Calculated properties

1. TiVO4 in Pmc2_1, -1% biaxial strain parallel to (001): DFT-PBE DOS within ~0.4 eV of E_F 0.221 states/eV per atom, spin polarization around the Fermi energy 78.07 %, maximum atom-resolved spin moment 0.998 Bohr magnetons, ΔE vs. the undeformed cell 1.925 meV atom⁻¹, average in-plane stress (tensile positive) -1.666 GPa
2. FeB-type TiSi: DFT-PBE atomic volume 15 A^3/atom
3. In4GaAs5 in R3m, P = 2 GPa: DFT-PBEsol ΔV/V_0 -3.175 %
4. Ba4Ni2In2O9 in Fmmm: PBE+U total magnetic moment per atom 0.0 μ_B/atom
5. InAlPAs in Pmm2: PBEsol+D3(BJ) calculated E_gap 1.0 eV
6. WSSe in Cm, +1.5% [010] uniaxial strain: GLLB-SC calculated E_gap 1.3 eV; vs experiment: WSSe (P3m1): optical gap 1.9 eV (film, 1 layer, 0 K, photoluminescence)
7. Sr2AsF in P4/mmm, -2% biaxial strain parallel to (001): DFT-PBEsol out-of-plane strain ε_⊥ for the (001) orientation 0.459 %
8. Ba2SrSi6N2O12 in P3, at 12 GPa: DFT-PBEsol calculated E_gap 4.9 eV